Simulation summary

When IrSiS (space group P2_1/c) is calculated with DFT (r2SCAN), the volume is 15.9 Å³/atom.
When NHF6 (space group I-4m2) is calculated with r2SCAN+rVV10, the ΔHf is -0.72 eV per atom.
When Sb2O3 (space group Pccn) is calculated with r2SCAN+rVV10, the frequency of the lowest-lying optic mode at the zone centre is 5 cm^-1 and the maximum zone-center phonon frequency with LO-TO splitting is 708 cm^-1.
We ran r2SCAN+U on NiCrF6 (nickel chromium fluoride) (space group R-3) and found that its theoretical Eg is 1.06 eV.
When Ge(NH3)Br2 (space group Cm) is calculated with r2SCAN+rVV10, the theoretical Eg is 3.30 eV.
We ran DFT (r2SCAN) on RbHg(CO3)F (space group P-6m2) and found that its theoretical Eg is 0.52 eV.
We ran r2SCAN+rVV10 on CaY3 (space group Pm-3m) (remark: the magnetic order is undecided) and found that its magnetization M is 0.00 μ_B/atom.
We ran DFT (r2SCAN) on Ca3Sc2Ti3O12 (calcium scandium titanium oxide) (space group P1) and found that its volume is 11.2 Å³/atom.
When LiScIn2Cl6 (lithium scandium indium chloride) (space group Fm-3m) is calculated with the Bethe-Salpeter equation (on r2SCAN's bands), the S1 exciton binding energy (BSE) is 0.684 eV, the energy offset ΔE of the lowest optically bright exciton from the lowest singlet state is 169 meV, the total oscillator strength per unit volume of the lowest-energy bright exciton is 0.18 per nm³ and the oscillator strength f of the lowest-energy bright exciton, maximized over light polarization is 0.2 per nm³.
We ran r2SCAN+rVV10 on KAsS2 (space group C2/c) and found that its volume is 27.5 Å³/atom.
When YAlC (yttrium aluminum carbide) (space group Cmcm) is calculated with DFT-PBEsol, the resistivity ρ at 300 K is 20.7 micro-ohm cm.
When KAgBeF4 (potassium silver beryllium fluoride) (space group I-4) is calculated with r2SCAN+rVV10, the theoretical Eg is 3.24 eV.
When CaPdGeSi2 (space group I4mm) is calculated with anisotropic Eliashberg theory in r2SCAN, the anisotropic Eliashberg Tc (r2SCAN) is 4.3 K.
When KBeScTe3 (potassium beryllium scandium telluride) (space group Cmcm) is calculated with DFT (r2SCAN), the theoretical Eg is 1.20 eV.
We ran r2SCAN+rVV10 on lithium metaantimonate (space group R3c) and found that its volumetric mass density is 5.79 g/cc, its decomposition energy ΔEd (compound minus competing phases) is 14 meV atom⁻¹ and its crystal binding energy relative to isolated atoms is 4.49 eV per atom.
When palladium(II) selenite (space group P2_1/m) is calculated with r2SCAN+rVV10, the total (electronic + ionic) dielectric constant is 6.6.
We ran r2SCAN+rVV10 on LiAlCl4 (space group I-4) (remark: without LO-TO splitting) and found that its maximum zone-center phonon frequency (no LO-TO splitting) is 483 cm^-1. In the lab, LiAlCl4 (orthorhombic oP12, defect wurtz-stannite type, Pmn21) shows a highest zone-centre phonon of 523 cm⁻¹ (powder, FT-Raman).
We ran DFT (r2SCAN) on KAg2As (space group I4/mmm) and found that its ΔHf is -0.26 eV per atom.
We ran DFT-PBEsol on Lu2IrH2 (lutetium iridium hydride) (space group I4/mmm) and found that its square-wire resistivity ρ (w = 8 nm, T = 300 K) is 22.5 micro-ohm cm.
When ordered Cs0.5Li0.5Pb (space group R-3m) is calculated with HSE06 with spin-orbit coupling, the HSE06+SOC band gap is 0.00 eV and the topologically nontrivial band gap calculated with HSE06 is 0.00 eV.
When Mo3NiB3 (space group Cmcm) is calculated with r2SCAN+rVV10, the volume is 10.2 Å³/atom.
When AuScS2 (space group R-3m) (temperature: 300) is calculated with Boltzmann equation in PET-MAD, on a structure that the potential relaxed and DFT didn't, the isotropic average of the lattice thermal conductivity κl at 300 K from MLP-based BTE calculations is 9.06 W/mK, the maximum directional lattice thermal conductivity κ_lat at T = 300 K (BTE with MLIP force constants) is 10.87 W/mK, the lowest principal lattice thermal conductivity (LTC) at 300 K from a phonon BTE calculation with a machine learning potential (MLP) is 8.15 W/mK, the ratio of κL along the most conductive direction to that along the least conductive at 300 K (Boltzmann transport, ML interatomic potential) is 1.33, the MLIP-BTE average κ_lat at 300 K with no isotope scattering is 9.08 W/mK and the mean frequency-normalised phonon linewidth at 300 K from MLIP-based Boltzmann transport is 1.5 %.
When LuCrF6 (lutetium chromium fluoride) (space group R-3) is calculated with r2SCAN+U, the volume is 10.4 Å³/atom.
When the Pd-Cu-Al compound Pd3CuAl6 (space group P-3m1) is calculated with DFT (r2SCAN), the flat-surface solar absorptance is 25 %, the negative of the ratio of the real to the imaginary part of the permittivity at 633 nm is 3.49, the spectral reflectance at 633 nm is 86 % and the visible light transmittance of a film 10 nm thick is 63 %.